r2SCAN+rVV10 predicts that FeRh5Ga4 [P4/mmm, no. 123] has a largest atomic moment of 3.39 μB, a magnetisation of 0.00 T, a size of the spin polarisation at Fermi level of 0.00 % and a lead of parallel spins over the best other order of -12 meV per magnetic atom. r2SCAN+rVV10 gives GdNb2O6 [P-1, no. 2] a largest atomic moment of 6.86 μB and a magnetisation of 0.00 T. r2SCAN predicts that NaV3O7 [C2] has a largest atomic moment of 1.35 μB, a magnetisation of 0.17 T and a lead of parallel spins over the best other order of 3 meV per magnetic atom. r2SCAN gives Ti13O22 [P-1, no. 2] (remark: the magnetic order is undecided) a largest atomic moment of 0.56 μB, a magnetisation of 0.25 T, a size of the spin polarisation at Fermi level of 87 % and a lead of parallel spins over the best other order of 1 meV per magnetic atom. r2SCAN gives CuAl2S4 [Fd-3m] (remark: the magnetic order is undecided) a largest atomic moment of 0.15 μB, a magnetisation of 0.00 T, a size of the spin polarisation at Fermi level of 0.00 % and a lead of parallel spins over the best other order of -1 meV per magnetic atom. r2SCAN predicts that Ba3OsN3 [P63/m, no. 176] has a largest atomic moment of 0.50 μB, a magnetisation of 0.00 T and a lead of parallel spins over the best other order of -52 meV per magnetic atom. r2SCAN gives Hf5MnRu4 [P4/mmm] (remark: the magnetic order is undecided) a largest atomic moment of 0.21 μB, a magnetisation of 0.01 T, a size of the spin polarisation at Fermi level of 32 % and a lead of parallel spins over the best other order of 0.0 meV per magnetic atom. r2SCAN+U predicts that CoSn(PO4)2 [P21/m, no. 11] has a largest atomic moment of 2.60 μB, a magnetisation of 0.00 T and a lead of parallel spins over the best other order of -3 meV per magnetic atom. r2SCAN predicts that Mn3Co4Si [I4/mmm, no. 139] has a largest atomic moment of 3.12 μB, a magnetisation of 1.69 T, a size of the spin polarisation at Fermi level of 99 % and a lead of parallel spins over the best other order of 106 meV per magnetic atom. r2SCAN predicts that Fe8Al [R-3, no. 148] has a largest atomic moment of 2.76 μB, a magnetisation of 2.20 T, a size of the spin polarisation at Fermi level of 34 % and a lead of parallel spins over the best other order of 253 meV per magnetic atom. r2SCAN+U gives LuTi7V16O32 [I-42m, no. 121] (remark: the magnetic order is undecided) a largest atomic moment of 2.11 μB, a magnetisation of 0.00 T, a size of the spin polarisation at Fermi level of 0.00 % and a lead of parallel spins over the best other order of -185 meV per magnetic atom. r2SCAN predicts that Sc2Fe3Os [P63/mmc, no. 194] has a largest atomic moment of 2.60 μB, a magnetisation of 0.79 T, a size of the spin polarisation at Fermi level of 1 % and a lead of parallel spins over the best other order of 28 meV per magnetic atom. r2SCAN predicts that hexagonal MnNiGa [P63/mmc] has a largest atomic moment of 3.75 μB, a magnetisation of 1.20 T, a size of the spin polarisation at Fermi level of 3 % and a lead of parallel spins over the best other order of 76 meV per magnetic atom. r2SCAN+rVV10 gives Sc3S2 [R-3m, no. 166] a largest atomic moment of 0.23 μB, a magnetisation of 0.12 T, a size of the spin polarisation at Fermi level of 37 % and a lead of parallel spins over the best other order of 5 meV per magnetic atom. r2SCAN+rVV10 gives Ni11Ge2Se4 [P4mm, no. 99] (remark: the magnetic order is undecided) a largest atomic moment of 0.29 μB, a magnetisation of 0.00 T, a size of the spin polarisation at Fermi level of 12 % and a lead of parallel spins over the best other order of -2 meV per magnetic atom. r2SCAN gives Zr2FeSi2 [C2/m, no. 12] a largest atomic moment of 1.89 μB, a magnetisation of 0.00 T, a size of the spin polarisation at Fermi level of 0.00 % and a lead of parallel spins over the best other order of -72 meV per magnetic atom. r2SCAN0 predicts that Ca23MnHf4O32 [Cmmm, no. 65] (remark: the magnetic order is undecided) has a largest atomic moment of 4.41 μB and a magnetisation of 0.07 T. r2SCAN predicts that K3Mn2O8 [R-3m] (remark: the magnetic order is undecided) has a largest atomic moment of 0.42 μB, a magnetisation of 0.06 T, a size of the spin polarisation at Fermi level of 100 % and a lead of parallel spins over the best other order of 3 meV per magnetic atom. r2SCAN+rVV10 predicts that Y5Hg3 [P63/mcm, no. 193] (remark: the magnetic order is undecided) has a largest atomic moment of 0.09 μB, a magnetisation of 0.05 T, a size of the spin polarisation at Fermi level of 15 % and a lead of parallel spins over the best other order of 1 meV per magnetic atom. r2SCAN gives Mn3AlC [Pm-3m, no. 221] a largest atomic moment of 2.96 μB, a magnetisation of 0.00 T, a size of the spin polarisation at Fermi level of 0.00 % and a lead of parallel spins over the best other order of -16 meV per magnetic atom. Measurements on it find an ordered moment of 1.25 μB (perovskite type, for Mn) and a saturation moment per atom of 0.726 μB (powder, 77 K, Faraday balance). r2SCAN gives L11 PdPt [R-3m] (remark: the magnetic order is undecided) a largest atomic moment of 0.40 μB, a magnetisation of 0.28 T, a size of the spin polarisation at Fermi level of 29 % and a lead of parallel spins over the best other order of 3 meV per magnetic atom. r2SCAN predicts that Mn2CoGe5 [P-4n2, no. 118] (remark: the magnetic order is undecided) has a largest atomic moment of 3.16 μB, a magnetisation of 0.06 T, a size of the spin polarisation at Fermi level of 62 % and a lead of parallel spins over the best other order of -92 meV per magnetic atom. r2SCAN predicts that LiSr2NiN2 [Pmmm] has a largest atomic moment of 0.47 μB, a magnetisation of 0.00 T and a lead of parallel spins over the best other order of -31 meV per magnetic atom. r2SCAN gives ScCrC2 [Pnma, no. 62] (remark: the magnetic order is undecided) a largest atomic moment of 0.31 μB, a magnetisation of 0.09 T, a size of the spin polarisation at Fermi level of 31 % and a lead of parallel spins over the best other order of 2 meV per magnetic atom. r2SCAN gives Ag24RuSb7O32 [P1, no. 1] (remark: the magnetic order is undecided) a largest atomic moment of 1.44 μB, a magnetisation of 0.04 T and a lead of parallel spins over the best other order of 0.0 meV per magnetic atom. r2SCAN gives GdInO3 [Ibca] a largest atomic moment of 6.85 μB, a magnetisation of 0.00 T and a lead of parallel spins over the best other order of -2 meV per magnetic atom. r2SCAN gives Ta63MoN64 [I4/mmm, no. 139] (remark: the magnetic order is undecided) a largest atomic moment of 1.12 μB, a magnetisation of 0.02 T and a size of the spin polarisation at Fermi level of 5 %. r2SCAN gives Lu2Mn12P7 [P-6, no. 174] a largest atomic moment of 3.68 μB, a magnetisation of 0.00 T, a size of the spin polarisation at Fermi level of 0.00 % and a lead of parallel spins over the best other order of -62 meV per magnetic atom. PBEsol gives Cs24Pr7CrO24 [Cm, no. 8] (remark: 4f moments left out) a largest atomic moment of 1.32 μB, a magnetisation of 0.00 T and a lead of parallel spins over the best other order of -4 meV per magnetic atom. r2SCAN gives TiHg [P4/mmm, no. 123] a largest atomic moment of 1.00 μB, a magnetisation of 0.00 T, a size of the spin polarisation at Fermi level of 0.00 % and a lead of parallel spins over the best other order of -6 meV per magnetic atom. r2SCAN gives Sc5Pd3 [P4/mmm, no. 123] a largest atomic moment of 0.37 μB, a magnetisation of 0.21 T, a size of the spin polarisation at Fermi level of 20 % and a lead of parallel spins over the best other order of 4 meV per magnetic atom. r2SCAN gives Lu17Al6WO36 [P1] (remark: the magnetic order is undecided) a largest atomic moment of 1.41 μB, a magnetisation of 0.05 T and a lead of parallel spins over the best other order of 0.0 meV per magnetic atom.